First-principles data

crystal; space group; case; method; remark; electron affinity [eV]; experimental value
GaSe; P-6m2; sheet, 3 monolayers; HSE06@PBE; -; 3.7; GaSe (phase not stated): electron affinity 3.35 eV
BiSbTe3; -; point defect V_Te^0 (next to 2 Bi and 1 Sb) in a sheet, supercell of 20 atoms; DFT (PBEsol); doubtful; 4.3; -
ordered Ga0.5Al0.5As0.5Sb0.5(11-20); P3m1; 8.3 Å thick layer; DFT (PBE); -; 4.0; -
zinc blende TeZn(110); -; 13.1 Å thick layer; r2SCAN+D4; -; 3.2; TeZn (zincblende, F-43m): electron affinity 3.53 eV (300 K)
BaMoS4(001); I4_1/a; 16.2 Å thick layer; DFT (r2SCAN); -; 4.6; -
O4SiTi(010); Cmmm; 9.5 Å thick layer; DFT (r2SCAN); -; 6.8; -
cubic GaP(110); -; 9.7 Å thick layer; rSCAN; -; 4.4; electron affinity 3.74 eV ((110) face, photoemission ionisation energy less the band gap)
CuPt-ordered In0.5Ga0.5As(11-20); -; 6.3 Å thick layer; DFT (PBEsol); -; 4.6; -
wurtzite BeO(11-20); P6_3mc; 8.1 Å thick layer; SCAN; -; 1.0; BeO (P63mc): electron affinity 1.5 eV
LaLuO3(11-20); P3m1; 3.8 Å thick layer; DFT (PBE); -; 1.6; -
2H-AlP(11-20); -; 3.9 Å thick layer; r2SCAN+D3(BJ); -; 3.7; -
zinc blende AlN(110); -; 13.8 Å thick layer; HSE06@PBE; -; 2.5; AlN (P63mc): electron affinity 1.9 eV
GaO3Sc(100); C2/m; 12.5 Å thick layer; DFT (PBE); -; 2.9; -
CrNaSe2(11-20); R-3m; 7.4 Å thick layer; DFT (PBE); -; 4.1; -
ordered Mg0.5Zn0.5O(010); C2/m; 4.5 Å thick layer; HSEsol; -; 3.7; -
KLaC2O6; Pmn21; (100) surface, 10.2 Å film; DFT (PBEsol); -; 2.3; -